Calculated properties

crystal & symmetry & case & measured & method & remark & result \\
\hline
LiCuS & #216 & external pressure of 12 GPa & - & GW (G0W0@PBE) & - & calculated smallest direct gap 1.984 eV \\
NiCuSi$_{2}$ & #31 & - & - & PBEsol & - & volume 12.6 Å³ per atom \\
anatase-type ZrO$_{2}$ & - & - & - & PBE & doubtful: it includes the strain energy of another functional's geometry & energy relative to the fluorite structure -67.05 meV/atom \\
tetragonal SrHfO$_{3}$ & - & ε$_{biax}$ = +3% in the (001) plane & unstrained SrHfO3 (cubic perovskite, Pm-3m): band gap = 6.1 eV & PBEsol & - & calculated band gap 3.84 eV \\
Co2VP2O9 & I4cm & - & - & r2SCAN & - & magnetic moment 0.36 μB per atom \\
Li$_{8}$MnAg$_{4}$ & #42 & - & - & PBE & - & magnetic moment 0.00 μB per atom \\
TiNb$_{3}$Ru$_{8}$Al$_{4}$ & #166 & ε$_{biax}$ = +1.2% in the (0001) plane & - & PBEsol & - & calculated band gap 0.00 eV \\
In$_{3}$AlAs$_{4}$ & #8 & +2% axial strain in the [100] direction & - & PBE & - & volume 28.1 Å³ per atom \\
BiAlPAs & Pmm2 & at 0.5 GPa & - & PBEsol & - & volume 26.9 Å³ per atom \\
EuCoInSn$_{3}$ & #65 & - & - & PBE+U & - & magnetic moment 1.19 μB per atom \\
K$_{4}$ZnAsP & #160 & - & - & PBE & - & calculated smallest direct gap 0.995 eV \\
Zr$_{2}$I$_{3}$Br$_{3}$ & #6 & external pressure of 0.5 GPa & - & LDA & - & volume 31.2 Å³ per atom \\
Ge$_{2}$HfSnO$_{6}$ & #107 & external pressure of 6 GPa & - & PBEsol & - & volume 12.8 Å³ per atom \\
HfSnO$_{4}$ & #51 & - & - & r²SCAN+D3(BJ)-ATM & - & electron effective mass 0.75 electron masses \\
Ni5AuZn6 & Pmmm & -0.5% uniaxial strain along [100] & - & r2SCAN & - & calculated band gap 0.00 eV \\
Zr$_{2}$Ni$_{2}$ZnGe & #38 & uniaxially strained by +2% along [010], zero transverse strain & - & PBEsol & - & magnetic moment 0.00 μB per atom \\
TaNbO$_{5}$ & #6 & ε$_{biax}$ = -1.6% in the (001) plane & - & PBEsol & - & energy relative to the unstrained cell 8.665 meV/atom; mean in-plane stress, positive in tension -5.912 GPa \\
calcite-type AlBO3 & R-3c & -1.5% biaxial strain in the (0001) plane & - & PBEsol & - & static dielectric constant 8.1 \\
PNbO$_{4}$ & #65 & - & - & r2SCAN & - & formation energy -2.17 eV per atom \\
In$_{3}$AuSn & #8 & - & - & PBEsol & - & volume 24.5 Å³ per atom \\
delafossite ScCuO2 & R-3m & +2.4% uniaxial strain along [0001] & unstrained ScCuO2 (3-layer polytype, R-3m): optical gap = 3.88 eV (powder, UV-vis absorption spectra) & PBE0 & - & calculated smallest direct gap 4.456 eV \\
SrAgAs & #194 & - & volume = 24.55 Å³/atom (diffraction) & PBE+D3(BJ) & - & volume 24.2 Å³ per atom \\
NbMoS$_{4}$ & #187 & - & - & PBE+D3(BJ) & - & lowest optical phonon at the zone centre (negative if imaginary) 29.44 cm⁻¹ \\
Sr$_{2}$ZrTiO$_{6}$ & #123 & - & - & HSE06 & - & calculated band gap 3.82 eV \\
InGa3Se2S2 & P3m1 & +2% uniaxial strain along [11-20], other dimensions held & - & HSE06@PBE & - & calculated smallest direct gap 1.378 eV \\
K$_{4}$MnPtF$_{12}$ & #166 & - & - & PET-OMat-S (machine-learned potential) & without LO-TO splitting & highest zone-center phonon 632 cm⁻¹ \\
Ni$_{2}$GeSi & #11 & uniaxially strained by +2.4% along [100], zero transverse strain & - & CHGNet 0.3.0 (machine-learned potential) & - & energy relative to the unstrained cell 3.895 meV/atom; uniaxial stress, positive in tension 3.853 GPa \\
Zn$_{2}$GaAl$_{3}$O$_{8}$ & #166 & - & - & r²SCAN+D4 & - & volume 9.6 Å³ per atom \\
Sr$_{3}$ScVO$_{6}$ & #15 & - & - & PBE+U & - & formation energy -3.22 eV per atom \\
SrLaGaO$_{4}$ & #107 & +2% axial strain in the [110] direction & - & PBEsol & doubtful & hole mass (harmonic mean over directions) 2.303 m_e \\
CdI$_{2}$ & #166 & - & CdI2 (hexagonal): formation enthalpy = -203.3 kJ/mol (298 K) & PET-OMat-S (machine-learned potential) & doubtful: it includes the strain energy of another functional's geometry & formation energy -0.70 eV per atom \\
HfZn$_{2}$Ge & #123 & - & - & PBEsol & - & lowest optical phonon at the zone centre (negative if imaginary) 108.8 cm⁻¹ \\